Calculated properties

* Al5 N4 P1 (I-4m2): MACE-MPA-0 (machine-learned potential) formation energy -1.20 eV per atom
* Sn2TiO4 (P42/mbc): HSE06 calculated band gap 1.97 eV; vs observed: band gap 1.5 eV (powder, surface photovoltage spectroscopy)
* La1 Pt3 Rh1 Ru1 (Imma): SevenNet-l3i5 (machine-learned potential) formation energy -0.54 eV per atom
* Ni1 Ru1 Si3 V1 (Pmm2): r2SCAN density 5.764 g/cm³, mean distance to the nearest neighbour 2.356 Å, lattice constant a 3.858 Å, lattice constant b 3.866 Å, lattice constant c 5.696 Å, mean distance from the Ni site to its 8 nearest neighbours 2.360 Å
* RhN2 (Pnnm): rVV10 density of states within about 0.4 eV of the Fermi level 0.478 states/eV per atom
* Al1 B8 In1 P6 Sb4 (Pm), -1% [010] uniaxial strain: HSE06 longest distance from Sb to its first shell of neighbours 2.253 Å, mean transverse strain 0.168 %
* In1 Mg2 N1 (R-3m): BEEF-vdW formation energy -0.45 eV per atom
* CaCdGa3 (I-4m2): PET-MAD-S 1.6 (machine-learned potential) formation energy -0.38 eV per atom